Simulation summary

Within HSE06, HgCu<sub>2</sub>SiTe<sub>3</sub>S (space group Cm) is found to have a theoretical bandgap energy of 0.92 eV.

Within PBEsol, the CaSrO<sub>2</sub>(110) surface (space group P4/mmm) (17.4 Å thin film) is found to have a theoretical bandgap energy of 2.68 eV.

Within HSE06, the WBaN<sub>3</sub>(001) surface (space group C2/m) (12.4 Å thin film) is found to have a theoretical bandgap energy of 2.18 eV.

The (001) surface of ScFe4Si2 (space group P42/mnm) (5.6 Å film) was studied in PBEsol+DMFT, where its theoretical bandgap energy equals 0.00 eV.

MgTiPd2 (space group Cmmm) was studied in r2SCAN-L, where its theoretical bandgap energy equals 0.00 eV.

Within HSE06, the (110) surface of MgYPt2 (space group P4/mmm) (4.9 Å film) is found to have a theoretical bandgap energy of 0.00 eV.

CaNiIn4 (space group Cmcm) was studied in HSE06, where its theoretical bandgap energy equals 0.00 eV.

Within HSE06, Mo<sub>3</sub>AsP<sub>2</sub> (space group R32) is found to have a theoretical bandgap energy of 0.00 eV.

Within HSE06, In<sub>2</sub>Sr<sub>2</sub>O<sub>5</sub> (space group C2/m) is found to have a theoretical bandgap energy of 3.07 eV.

Within HSE06, the GaIn<sub>2</sub>Sr<sub>4</sub>(10-11) surface (space group R-3m) (14.3 Å thin film) is found to have a theoretical bandgap energy of 0.00 eV.

the AuRuTi<sub>2</sub>(110) surface (space group P4/mmm) (8.6 Å thin film) was studied in r²SCAN, where its theoretical bandgap energy equals 0.00 eV.

the Mn<sub>5</sub>Nb<sub>4</sub>Zr(110) surface (space group P4/mmm) (8.6 Å thin film) was studied in PBEsol, where its theoretical bandgap energy equals 0.00 eV.

Within PBEsol, the SnZr<sub>4</sub>C<sub>2</sub>Se(11-20) surface (space group P-6m2) (6.8 Å thin film) is found to have a theoretical bandgap energy of 0.00 eV.

Within HSE06, the NiRuSrO<sub>6</sub>(11-20) surface (space group P312) (10.0 Å thin film) is found to have a theoretical bandgap energy of 1.67 eV.

Within HSE12s, the Ir<sub>4</sub>Sc<sub>2</sub>Mg<sub>2</sub>B(101) surface (space group I4/mmm) (14.0 Å thin film) is found to have a theoretical bandgap energy of 0.00 eV.

the ZnMg<sub>2</sub>O<sub>3</sub>(010) surface (space group Ama2) (11.9 Å thin film) was studied in HSE06, where its theoretical bandgap energy equals 3.74 eV.

When CuGaSeTe (I-42d) is measured, the band gap is 1.5 eV (film, optical transmittance and reflectance). CuGaSeTe (space group I212121) was studied in HSE06, where its theoretical bandgap energy equals 1.26 eV.

Within evGW0@r2SCAN, AlScAs<sub>2</sub>S<sub>8</sub> (space group P-4) is found to have a theoretical bandgap energy of 3.44 eV.

Within HISS, the Ru<sub>5</sub>TaSi<sub>4</sub>(110) surface (space group P4/mmm) (4.1 Å thin film) is found to have a theoretical bandgap energy of 0.00 eV.

Within optB88-vdW, MgGa2 (space group P63/mmc) is found to have a theoretical bandgap energy of 0.00 eV.

Cd2SnGeAs4 (space group I-42m) was studied in HSE06, where its theoretical bandgap energy equals 0.00 eV.

When ZnSrO2 (Pnma) is measured, the band gap is 3.95 eV (nanostructure, optical absorption edge). ZnSrO<sub>2</sub> (space group Pnma) was studied in DD-r2SCANH, where its theoretical bandgap energy equals 4.75 eV.

Within vdW-DF2, In<sub>4</sub>Cu<sub>4</sub>TeSe<sub>3</sub>S<sub>4</sub> (space group P1) is found to have a theoretical bandgap energy of 0.00 eV.

Within AM05, In4Al4N2As3P3 (space group Cm) is found to have a theoretical bandgap energy of 0.00 eV.